{"compound": "YScGe2O7", "space_group": "#5", "method": "HSE06", "electronic contribution to the dielectric constant": 3.29, "refractive index": 1.81, "birefringence Δn": 0.040, "below-gap reflectance": 0.084, "αe [Å³ per formula unit]": 14.9}
{"compound": "SrGaMoO5", "space_group": "#15", "method": "r²SCAN+U and HSE06", "remark": "has imaginary modes", "electronic contribution to the dielectric constant": 4.99, "refractive index": 2.23, "birefringence Δn": 0.560, "below-gap reflectance": 0.145, "αe [Å³ per formula unit]": 14.7, "largest ωLO among the polar modes [1/cm]": 811}
{"compound": "27H-SiC", "space_group": "P3m1", "method": "r²SCAN", "electronic contribution to the dielectric constant": 6.61, "ionic dielectric constant ε_ion": 3.32, "refractive index": 2.57, "birefringence Δn": 0.041, "below-gap reflectance": 0.194, "αe [Å³ per formula unit]": 3.21, "lab value": "SiC (3C, F-43m): electronic permittivity 6.5; SiC (6H, P63mc): refractive index 2.6 (visible range); SiC (phase not stated): size of the birefringence 0.043 (visible)"}
{"compound": "SrZnF4", "space_group": "#36", "method": "r²SCAN", "electronic contribution to the dielectric constant": 2.28, "ionic dielectric constant ε_ion": 8.64, "refractive index": 1.51, "birefringence Δn": 0.027, "below-gap reflectance": 0.041, "αe [Å³ per formula unit]": 5.87, "lab value": "SrZnF4 (I41/a): refractive index 1.455 (at 589 nm, mean index of uniaxial crystal)"}
{"compound": "Rb2Se2O7", "space_group": "C2/c", "method": "HSE06", "electronic contribution to the dielectric constant": 2.41, "refractive index": 1.55, "birefringence Δn": 0.054, "below-gap reflectance": 0.047, "αe [Å³ per formula unit]": 15.3}
{"compound": "CsBrO3", "space_group": "R3m", "method": "r²SCAN", "electronic contribution to the dielectric constant": 2.72, "ionic dielectric constant ε_ion": 2.84, "refractive index": 1.65, "birefringence Δn": 0.122, "below-gap reflectance": 0.060, "αe [Å³ per formula unit]": 8.76, "lab value": "refractive index 1.608 (hexagonal, at 589 nm, in the basal plane)"}
{"compound": "MgPt3O6", "space_group": "#65", "method": "r²SCAN", "electronic contribution to the dielectric constant": 10.3, "ionic dielectric constant ε_ion": 4.03, "refractive index": 3.21, "birefringence Δn": 0.781, "below-gap reflectance": 0.276, "αe [Å³ per formula unit]": 20.2}
{"compound": "tungsten(IV) selenide", "space_group": "#187", "method": "HSE06", "electronic contribution to the dielectric constant": 11.2, "refractive index": 3.34, "birefringence Δn": 1.299, "below-gap reflectance": 0.291, "αe [Å³ per formula unit]": 11.5, "lab value": "WSe2 (P63/mmc): refractive index 4.5 (at 589 nm, only one index listed); WSe2 (layered, uniaxial, P63/mmc): size of the birefringence 1.34 (at 1550 nm, optically negative, spectroscopic ellipsometry)"}